DFT results

| compound | symmetry | case | measured | method | remark | result |
|---|---|---|---|---|---|---|
| Sn3P4 | P-43m | - | - | DFT (r2SCAN) | - | modulus of rigidity 32 GPa; E 78 GPa |
| Y4Se3S | R-3m | - | - | r²SCAN+rVV10 | - | volume per atom 23.0 Å^3/atom |
| TiNb2O6 | P321 | - | - | DFT (r2SCAN) | - | maximum local magnetic moment 0.57 μ_B; saturation magnetic polarisation Js 0.23 T; abs(P(EF)) 98 % |
| AcVO3 | Pm-3m | - | - | DFT (r2SCAN) | - | maximum local magnetic moment 1.37 μ_B; saturation magnetic polarisation Js 0.00 T; abs(P(EF)) 0.00 %; energy by which FM order is favored over the best competing order -85 meV per magnetic atom |
| MgMoAl2B8 | P6/mmm | - | - | r²SCAN with the coupling to phonons | - | electronic specific heat coefficient γ calculated with r2SCAN 8.30 mJ/(mol K²) |
| Tl3AsSe3 | P213 | (321) surface | - | r²SCAN+rVV10 | perhaps lowered by a distortion | surface energy σ 0.38 J/m² |
| Rb2Cu3Se3 | Cmcm | - | - | r²SCAN+rVV10 | - | density ρ 4.36 g/cm3; energy above the lowest-energy combination of other phases 95 meV atom⁻¹; cohesive energy 3.38 eV/atom; density of states at the Fermi energy 0.23 per eV per atom |
| α-Si3N4 | - | - | optical gap 5.6 eV (powder, diffuse reflectance edge) | G0W0 with the Bethe-Salpeter equation (from r²SCAN) | - | calculated Eg^opt (G0W0+BSE) 6.37 eV; energy of the lowest-lying direct excitonic state at the G₀W₀+BSE level 6.44 eV; calculated electron–hole binding energy counted in the optical gap E_opt 0.64 eV |
| Mn2Fe3Al3 | C2/m | - | - | DFT (r2SCAN) | - | density ρ 5.86 g/cm3; energy above the lowest-energy combination of other phases 56 meV atom⁻¹; cohesive energy 4.11 eV/atom; density of states at the Fermi energy 0.53 per eV per atom |
| BeAsP | P41212 | - | - | hybrid DFT (HSE06) | - | total magnetic moment per atom 0.00 Bohr magnetons per atom |
| MgNiO2 | R-3m | temperature: 300, grain: 20 | - | r²SCAN+U | without scattering by spins | largest principal value of the r2SCAN+U BTE lattice thermal conductivity tensor at room temperature 27.36 W/m-K; directionally averaged isotopically pure lattice thermal conductivity κ_lat at room temperature from the Boltzmann transport equation with r²SCAN+U 27.37 W/m-K; lattice thermal conductivity along the a axis at room temperature from the Boltzmann transport equation with r2SCAN+U 27.36 W/m-K; r2SCAN+U phonon thermal conductivity in the b direction at room temperature from the Boltzmann transport equation 27.36 W/m-K; c-axis lattice thermal conductivity at room temperature from the Boltzmann transport equation with r2SCAN+U 22.69 W/m-K |
| (0001)-oriented HfAl4C4 surface | R-3m | - | - | DFT (r2SCAN) | - | surface energy σ 1.21 J/m² |
| Be2PH | R-3m | - | - | an optimally tuned hybrid | - | calculated VBM–CBM gap 2.70 eV |
| (110)-oriented WFeSi surface | F-43m | spin polarization neglected | - | DFT (r2SCAN) | - | E_vac − EF 4.67 eV |
| (310)-oriented Mn4FeAs4 surface | I4/m | - | - | DFT (r2SCAN) | - | surface energy σ 0.61 J/m² |
| Li3Ag4Fe2Cr3O16 | Cm | - | - | r²SCAN+U | - | density ρ 5.00 g/cm3 |